Simulation summary

We ran PET-OMat-S (machine-learned potential) on MnCoPt6 [P4/mmm] and found that its bulk modulus is 202 GPa.
When MnFePdNi [P4mm] is calculated with LDA (remark: doubtful: it relaxed to a cell whose proportions differ from the given one's by over 8%), the density of states within about 0.2 eV of the Fermi level is 1.438 states/eV per atom, the mean Fermi velocity is 2.125 10⁵ m/s, the spin polarisation near the Fermi level is 28.21 % and the largest spin moment on one atom is 2.513 μB.
In experiments on Pd (Fm-3m), the volume is 14.75 Å³/atom (diffraction). When fcc Pd is calculated with PBEsol, the volume is 14.5 Å³/atom.
We ran PBE on InGaSeTe [Fmmm] (uniaxially strained by +2.4% along [100]) and found that its energy relative to the unstrained cell is 2.917 meV/atom.
When Co$_2$GeSi [P2$_1$] is calculated with PET-MAD-S 1.6+D3(BJ) (machine-learned potential) (remark: without LO-TO splitting), the top optical phonon is 434 cm-1.
When Ru5Rh [C2/m] is calculated with r2SCAN, the shortest distance from Rh to its first shell of neighbours is 2.680 Å and the longest distance from Rh to its first shell of neighbours is 2.712 Å.
When HfZrWMo$_3$ [R3m] (+3% biaxial (0001) strain at constant perpendicular cell length) is calculated with PET-OMat-S (machine-learned potential), the energy relative to the unstrained cell is 41.21 meV/atom and the mean in-plane stress, positive in tension is 11.37 GPa.
When GaAlAsBi [I2$_1$2$_1$2$_1$] (under biaxial strain of -1% in the (001) plane) is calculated with r2SCAN, the volume is 26.7 Å³/atom.